Simulation summary

crystal; space group; system; functional; remark; result; lab value
tetragonal Cu₂GaAlTe₄; I4̄; -; HSEsol; -; enthalpy of formation -0.45 eV per atom; -
cubic PtAsP; P2₁3; -; r²SCAN; -; net magnetic moment μ 0.00 Bohr magnetons per atom; -
rhombohedral CaIn₂P₂; R3̄m; -; HSE06+D3; -; enthalpy of formation -0.72 eV per atom; -
hexagonal ZrSn₂; P6₂22; -; HSE06; -; calculated VBM–CBM gap 0.00 eV; -
tetragonal Zr₂Ir; I4/mcm; (110)-oriented surface; r²SCAN; -; work function φ 3.39 eV; -
tetragonal KLaFe₂Co₂As₄; P4̄m2; -; r²SCAN; -; bulk modulus K 51 GPa; -
orthorhombic HgCdNb₂O₇; Ima2; (011)-oriented surface; r²SCAN; may be polar; surface energy σ 1.20 J/m^2; -
orthorhombic UOs₂SiC; Cmcm; -; r²SCAN; -; bulk modulus K 221 GPa; -
rhombohedral Ba₂Mg(BO₃)₂; R3̄m; -; r²SCAN+rVV10; -; bulk modulus K 105 GPa; -
Sr3GdB3N6; R-3m; -; r²SCAN; -; "G 50 GPa; Young's modulus 128 GPa"; -
B20 CoSi; P213; compare: mixture; PBEsol; -; "GGA-PBEsol atomic volume 10.54 Å3/atom; PBEsol formation energy -0.729 eV per atom"; formation enthalpy -94.59 kJ/mol (298 K, Knudsen effusion mass spectrometry)
TaSeI; C2/m; -; vdW-DF-cx; -; net magnetic moment μ 0.00 Bohr magnetons per atom; -
tetragonal NiPd₄Pt₃; I4/mmm; -; r²SCAN; -; "mass density 15.12 g/cc; energy above the convex hull of competing phases 39 meV per atom; cohesive energy 4.80 eV per atom; density of states at the Fermi level 1.47 per eV per atom"; -
tetragonal Ir₂Be₂Zn; I4/mmm; (110)-oriented surface; r²SCAN; on (110), C next to Be and Ir, H to Ir; final-state energy for CH₄ dissociation onto adjacent sites (r2SCAN) 0.00 eV; -
In32P31I; P-43m; -; r²SCAN+rVV10; -; bulk modulus K 62 GPa; -
monoclinic Ba₃₂Y₁₅AgO₄₆(O₂)F₁₆; Cm; -; r²SCAN; -; calculated VBM–CBM gap 2.68 eV; -